Simulation summary

At the DD-r2SCANH level, AsBa2BiLi2 in No. 51 shows a theoretical band gap of 1.29 eV. At the r2SCAN meta-GGA level, AcLaSeTe3Tl2 in No. 12 (+1% equibiaxial strain in (001)) shows a theoretical band gap of 1.66 eV. At the HISS level, CoFe3NiPd in No. 156 shows a theoretical band gap of 0.00 eV. At the mBEEF level, CFe2SnW in No. 123 (-1% equibiaxial strain in (001)) shows a theoretical band gap of 0.00 eV. At the r2SCAN meta-GGA level, cubic indium(III) oxide (+1.5% (111) biaxial strain, out-of-plane dimension fixed) shows a theoretical band gap of 1.45 eV. Experiment gives unstrained In2O3 (Ia-3) an optical gap of 3.7 eV. At the HSE06 hybrid DFT level, Ba2S6SnTi in No. 99 shows a theoretical band gap of 0.61 eV. At the HSE06 hybrid DFT level, PbMgAsO4F in C2/c shows a theoretical band gap of 4.75 eV. According to HSE06 hybrid DFT, PbSeS in P2/m has a theoretical band gap of 0.94 eV. According to LC-ωPBE, sodium hydrogen selenide in No. 129 (fixed NaHS cell) has a theoretical band gap of 8.42 eV. According to HSE06 hybrid DFT, NbAs in I41md (+0.75% shear strain between [100] and [001]) has a theoretical band gap of 0.00 eV. Measurements on unstrained NbAs (I41md) find a band gap of 0 eV (a metal, no gap). According to PBEsol+SOC, La3Mg4Sr in No. 123 has a theoretical band gap of 0.00 eV. According to r2SCAN0, PbSeTeZn in No. 9 (fixed CdZnSeTe cell) has a theoretical band gap of 1.69 eV. At the DD-PBE0 level, ClH2KO in No. 51 shows a theoretical band gap of 9.09 eV. At the r2SCAN meta-GGA level, CoN2O8Sr2 in No. 12 (at 2 GPa) shows a theoretical band gap of 1.00 eV. According to rMS-RPBEl, Cd2SnGeAs4 in Ama2 has a theoretical band gap of 0.00 eV. At the r2SCAN meta-GGA level, Al2InN4Sc in No. 12 shows a theoretical band gap of 2.38 eV. According to r2SCAN meta-GGA, MnPd8 in No. 139 (nonmagnetic calculation) has a theoretical band gap of 0.00 eV. According to rVV10, C5FeSe5 in No. 15 has a theoretical band gap of 1.36 eV. According to r2SCAN meta-GGA, In4LiY5 in No. 123 (at 2 GPa) has a theoretical band gap of 0.00 eV. At the HSEsol level, CdHgS4Zn2 in No. 5 shows a theoretical band gap of 1.94 eV. According to HSE06 hybrid DFT, ScSn4Ta2 in No. 139 has a theoretical band gap of 0.00 eV. At the DFT (PBEsol) level, Au4PtSr in No. 187 (fixed SrPtCu4 cell) shows a theoretical band gap of 0.00 eV. At the PBEsol+DMFT level, S5SnTeV2 in No. 156 (+1.5% equibiaxial strain in (0001)) shows a theoretical band gap of 0.00 eV. At the r2SCAN meta-GGA level, Fe3Mn in No. 51 (+3% strain applied along the [100] axis) shows a theoretical band gap of 0.00 eV.